Simulation summary

[DFT (PBEsol)] Zr5Nb3N8 [#229]: shear modulus = 161 GPa, Young's modulus = 409 GPa
[r2SCAN+U] MnSn2O6 [#136]: density = 6.43 g/cm³, energy above competing phases = 40 meV/atom
[DFT (r2SCAN)] LaNi2As2 [#62], (001) slab, without spin polarization: work function = 4.29 eV
[hybrid DFT (HSE06)] Mg20Ti7O26 [#160]: calculated least direct gap = 1.26 eV
[DFT (r2SCAN)] PtSO4 [#15]: density = 5.65 g/cm³, energy above competing phases = 25 meV/atom, cohesive energy = 4.29 eV/atom
[DFT (r2SCAN)] Rb3MgRh3Sn3O14 [#1]: bulk modulus = 63 GPa
[DFT (PBEsol)] Pa4ZrN5 [#87]: net magnetic moment = 0.00 μB per atom
[r2SCAN+rVV10] Sr2Bi2HfTa2O12 [#7]: formation energy = -2.93 eV per atom
[r2SCAN+rVV10] MgNi3B [Pm-3m]: shear modulus = 59 GPa, Young's modulus = 159 GPa
[r2SCAN+rVV10] K4(S4)(SH)2 [P1]: formation energy = -0.84 eV per atom
[DFT (r2SCAN)] Pb4TiO6 [#9]: shear modulus = 16 GPa, Young's modulus = 41 GPa
[band alignment (HSE06, as a correction to r2SCAN)] double perovskite Ca2AlTaO6, (001) slab, against: SiC (remark: from the mean of two faces 1.8 eV apart; about 1.9 eV more on a face of like energy): limiting barrier from cubic SiC by HSE06 at the most stable face = -0.10 eV
[DFT (r2SCAN)] La3SnN [#63]: elongation of the equilibrium shape = 1.06, flatness of the equilibrium shape = 1.16, share of the equilibrium shape on its main form of face = 20 %, mean surface energy of the equilibrium shape = 0.74 J/m², formation energy of a 5 nm particle = -0.874 eV per atom, sphericity of the equilibrium shape = 0.95
[DFT (r2SCAN)] NiRhPb3 [Pnma], (100) surface: adsorption energy of whole H2S in r2SCAN = -0.15 eV
[r2SCAN+rVV10] SrYO [C2/m]: volume = 32.4 Å³ per atom
[DFT (PBEsol)] FeSi-type PtGa, neutral vacant Ga site: change of the net moment by a vacancy = 0.00 μB
[r2SCAN+U] Y2AlCrO6 [P21/c]: shear modulus = 114 GPa, Young's modulus = 289 GPa
[DFT (r2SCAN)] Zr9C4O2 [P-3c1] (remark: the magnetic order is undecided): net magnetic moment = 0.06 μB per atom
[r2SCAN+rVV10] Gd4Bi2O [#59]: volume = 25.7 Å³ per atom
[r2SCAN+rVV10] K4SiSe2S2 [#18]: formation energy = -1.26 eV per atom
[r2SCAN+U] Ni6V2O9 [R-3]: largest atomic moment = 1.66 μB, magnetisation = 0.00 T, lead of parallel spins over the best other order = -41 meV per magnetic atom
[GW (G₀W₀@r2SCAN)] Zn3As2O6 [#55], start: r²SCAN: calculated band gap = 5.90 eV
[RPBE] Cu12AsSe3S2 [#2], (001) slab, slab: large (remark: relaxed again to a c axis 6% longer than its try's): adsorption energy of H by RPBE = 0.66 eV, adsorption energy of CO by RPBE = -0.37 eV, adsorption energy of H less that of CO by RPBE = 1.03 eV
[r2SCAN+rVV10] hexagonal CdS: volume = 25.0 Å³ per atom [expt.: volume 25.12 Å³/atom (diffraction)]